Simulation summary

r²SCAN run on tetragonal PdGe2 in I4/mcm, #140 finished: shear modulus = 28 GPa, modulus of elasticity = 77 GPa
r²SCAN run on calcium metagermanate wollastonite in P-1, #2 finished: shear modulus = 41 GPa, modulus of elasticity = 107 GPa; vs observed: CaGeO3 (Pnma): shear modulus 109.5 GPa (ultrasonic interferometry with synchrotron X-rays)
r²SCAN run on cubic Pd13Te3 in Fd-3m, #227 finished: shear modulus = 25 GPa, modulus of elasticity = 71 GPa
r²SCAN run on orthorhombic TaRuB in Pmma, #51 finished: shear modulus = 155 GPa, modulus of elasticity = 398 GPa
r²SCAN run on trigonal HfTa3C2 in P-3m1, #164 finished: shear modulus = 92 GPa, modulus of elasticity = 245 GPa
r²SCAN run on monoclinic HfZr4N in C2/c, #15 finished: shear modulus = 61 GPa, modulus of elasticity = 157 GPa
r²SCAN+rVV10 run on BaSrTa2O7 in Immm finished: shear modulus = 77 GPa, modulus of elasticity = 195 GPa
r²SCAN run on cubic Hf2MoTl in Fm-3m, #225 finished: shear modulus = 38 GPa, modulus of elasticity = 106 GPa
r²SCAN run on orthorhombic Cr3AlB4 in Pmmm, #47 finished: shear modulus = 194 GPa, modulus of elasticity = 451 GPa
r²SCAN run on orthorhombic La2P4O13 (lanthanum tetraphosphate) in C222_1, #20 finished: shear modulus = 23 GPa, modulus of elasticity = 63 GPa
r²SCAN run on tetragonal La2IrPd3Ge4 in P4mm, #99 finished: shear modulus = 38 GPa, modulus of elasticity = 104 GPa
r²SCAN run on cubic Mn3Ni12As in Im-3m, #229 finished: shear modulus = 88 GPa, modulus of elasticity = 229 GPa
r²SCAN+rVV10 run on cubic Hf2TcIn in Fm-3m, #225 finished: shear modulus = 48 GPa, modulus of elasticity = 131 GPa
r²SCAN run on Sc4HfN5 in I4/mmm finished: shear modulus = 178 GPa, modulus of elasticity = 423 GPa
r²SCAN run on half-Heusler YPdBi in F-43m finished: shear modulus = 42 GPa, modulus of elasticity = 109 GPa
r²SCAN+rVV10 run on defect zinc-blende Si3P4 finished: shear modulus = 62 GPa, modulus of elasticity = 148 GPa
r²SCAN run on orthorhombic Nd2Nb3Si4 in Pnma, #62 finished: shear modulus = 90 GPa, modulus of elasticity = 220 GPa
r²SCAN run on tetragonal Pb16PdTi15O48 in I4mm, #107 finished: shear modulus = 46 GPa, modulus of elasticity = 115 GPa
r²SCAN run on cubic PtSi2 in Fm-3m, #225 finished: shear modulus = 22 GPa, modulus of elasticity = 64 GPa
r²SCAN+rVV10 run on trigonal Bi3SbTe2 in P-3m1, #164 finished: shear modulus = 21 GPa, modulus of elasticity = 52 GPa
r²SCAN+rVV10 run on trigonal Ba3Bi2MgO9 in P-3m1, #164 finished: shear modulus = 79 GPa, modulus of elasticity = 194 GPa
r²SCAN+rVV10 run on monoclinic WIn31Sn16S16 in P2, #3 finished: shear modulus = 17 GPa, modulus of elasticity = 45 GPa
r²SCAN run on monoclinic Zn16O15Se in Cm, #8 finished: shear modulus = 41 GPa, modulus of elasticity = 112 GPa
r²SCAN+U+rVV10 run on ZrVO4 in P2/c finished: shear modulus = 102 GPa, modulus of elasticity = 268 GPa
r²SCAN+D4 run on trigonal PrRhBr in P-3m1, #164 finished: shear modulus = 14 GPa, modulus of elasticity = 38 GPa
r²SCAN+rVV10 run on monoclinic Ni8Si2As in C2/m, #12 finished: shear modulus = 57 GPa, modulus of elasticity = 155 GPa
r²SCAN+rVV10 run on rhombohedral PbGe(BO3)2 in R-3, #148 finished: shear modulus = 62 GPa, modulus of elasticity = 161 GPa
r²SCAN+rVV10 run on monoclinic BaSn2O2(OH)2 in P2_1/m, #11 finished: shear modulus = 13 GPa, modulus of elasticity = 35 GPa
r²SCAN+rVV10 run on triclinic (CH7N4)(C3H2O5N5) in P-1, #2 finished: shear modulus = 12 GPa, modulus of elasticity = 31 GPa
r²SCAN run on orthorhombic CaZn2AlSi in Imm2, #44 finished: shear modulus = 58 GPa, modulus of elasticity = 137 GPa
r²SCAN+rVV10 run on LuIn in Pm-3m finished: shear modulus = 24 GPa, modulus of elasticity = 63 GPa
GGA-PBEsol run on cubic LiBC4N4 (LiTCB) in P-43m, #215 finished: shear modulus = 6 GPa, modulus of elasticity = 16 GPa